According to DFT (LDA), gold (Au) [Fm-3m] has a mean atomic volume of 17 Å³ per atom. When it is measured, the volume is 16.88 Å³/atom (293 K, diffraction). According to PET-OMAD-S (machine-learned potential), In3 La1 [Pm-3m] has a mean atomic volume of 26 Å³ per atom. According to MACE-MPA-0 (machine-learned potential), ordered CaZr0.5Hf0.5O3 [P4/mmm] has a mean atomic volume of 14 Å³ per atom. At the rev-vdW-DF2 level, ordered W0.75Mo0.25Te2 [P-6m2] shows a mean atomic volume of 27 Å³ per atom. According to GFN1-xTB (tight binding), Ni3 Pt1 Si4 [Pm] (biaxial ε∥ = -1%, (001) plane) (remark: doubtful: it relaxed to a cell whose proportions differ from the given one's by over 8%) has a mean atomic volume of 14 Å³ per atom. According to DFT-PBEsol, Fe2 Ni2 Pd1 Pt3 [Pmm2] (-2.4% uniaxial strain parallel to [001]) has a mean atomic volume of 13 Å³ per atom. According to DFT-PBE, Cd1 Mn1 Te2 [Cm] (+3% uniaxial strain parallel to [100]) has a mean atomic volume of 34 Å³ per atom. At the DFT-PBE level, rhombohedral ScCuO2 (+2.4% uniaxial strain parallel to [0001]) shows a mean atomic volume of 13 Å³ per atom. Experimentally, unstrained ScCuO2 (R-3m) has a volume of 12.75 Å³/atom (diffraction). According to PBE+D3(BJ), Mo1 S2 Te2 Ti1 [P-6m2] (biaxial ε∥ = -0.75%, (0001) plane) has a mean atomic volume of 21 Å³ per atom. At the GFN1-xTB (tight binding) level, ordered InP0.2As0.8 [Cm] (biaxial ε∥ = -4.5%, (001) plane) shows a mean atomic volume of 27 Å³ per atom. At the DFT-PBEsol level, N4 O1 S1 Ti4 [Cm] shows a mean atomic volume of 17 Å³ per atom. According to PET-MAD-S 1.6+D3(BJ) (machine-learned potential), zincblende indium(III) phosphide (-2% uniaxial strain parallel to [111]) has a mean atomic volume of 25 Å³ per atom. In experiments on unstrained InP (F-43m), the volume is 25.03 Å³/atom (diffraction). At the rev-vdW-DF2 level, Cd1 Pb1 S1 Se1 [R3m] (biaxial ε∥ = +2%, (10-10) plane) shows a mean atomic volume of 26 Å³ per atom. According to DFT (LDA), pyrargyrite silver thioantimonite (biaxial ε∥ = +2.4%, (0001) plane) has a mean atomic volume of 20 Å³ per atom. Measurements on unstrained Ag3SbS3 (R3c) find a volume of 21.91 Å³/atom (diffraction). According to DFT-PBEsol, C14 TiCr2 [P63/mmc] has a mean atomic volume of 13 Å³ per atom. When it is measured, the volume is 14.05 Å³/atom (diffraction). At the DFT-PBE level, hcp Ag [P63/mmc] shows a mean atomic volume of 18 Å³ per atom. Experiment gives it a volume of 17.81 Å³/atom (diffraction). According to GFN1-xTB (tight binding), SbB7N8 [Amm2] has a mean atomic volume of 10 Å³ per atom. At the DFT-PBEsol level, dicalcium nitride (Ca2N) [R-3m] shows a mean atomic volume of 23 Å³ per atom. When it is measured, the volume is 24.02 Å³/atom (298 K, diffraction). According to DFT-r2SCAN, Bi1 Li2 Nb1 O6 [P4/m] has a mean atomic volume of 12 Å³ per atom. At the PET-OMAD-S (machine-learned potential) level, L12 PdCu3 (biaxial ε∥ = -1%, (111) plane) shows a mean atomic volume of 12 Å³ per atom. As measured, unstrained PdCu3 (Pm-3m) has a volume of 12.56 Å³/atom (diffraction). According to MS2, Ga4 Mn1 [Im-3m] has a mean atomic volume of 17 Å³ per atom. At the MACE-MPA-0 (machine-learned potential) level, ordered In0.8Al0.2P0.6As0.4 [R3m] (biaxial ε∥ = -0.8%, (0001) plane) shows a mean atomic volume of 26 Å³ per atom. At the DFT (LDA) level, ordered Ta0.5Nb0.5P [Pmm2] shows a mean atomic volume of 15 Å³ per atom. At the BLYP level, Ba2ZrTiO6 [Fm-3m] shows a mean atomic volume of 15 Å³ per atom.